Simulation summary

Task: estimate the PET-MAD-S 1.6 (machine-learned potential) result for orthorhombic CsSnClI₂ (Pmmm, orthorhombic) (-1.5% uniaxial strain along [010]).
Answer: cell volume per atom 41.9 Å³/atom

Q: What does CHGNet 0.3.0 (machine-learned potential) give for antifluorite dilithium telluride?
A: The cell volume per atom is 22.9 Å³/atom.
When Li2Te (Fm-3m) is measured, the volume is 22.93 Å³/atom (diffraction).

Task: estimate the MACE-MPA-0+D3(BJ) (machine-learned potential) result for Ca5As3H (P63/mcm) (-2% biaxial strain in the (0001) plane).
Answer: cell volume per atom 21.8 Å³/atom

Q: What does WC give for BaMn4O8 (R-3m)?
A: The cell volume per atom is 13.2 Å³/atom.

Task: estimate the PET-OMat-S (machine-learned potential) result for hexagonal TaP (tantalum monophosphide) (P6̄m2, hexagonal) (-1.2% biaxial strain in the (0001) plane).
Answer: cell volume per atom 15.7 Å³/atom

Q: What does GFN1-xTB (tight binding) give for R8 Si (R-3)?
A: The cell volume per atom is 19.9 Å³/atom.
Experiment gives Si (Fd-3m) a volume of 20.02 Å³/atom (300 K, diffraction).

Q: What does GGA-PBEsol give for Pd4Au3Ag2Sn3 (P-3m1) (-2.4% biaxial strain in the (11-20) plane)?
A: The cell volume per atom is 16.8 Å³/atom.

Q: What does GFN1-xTB (tight binding) give for rhombohedral Ga₄AlPAs₄ (R3m, rhombohedral) (-1% biaxial strain in the (0001) plane)?
A: The cell volume per atom is 22.9 Å³/atom.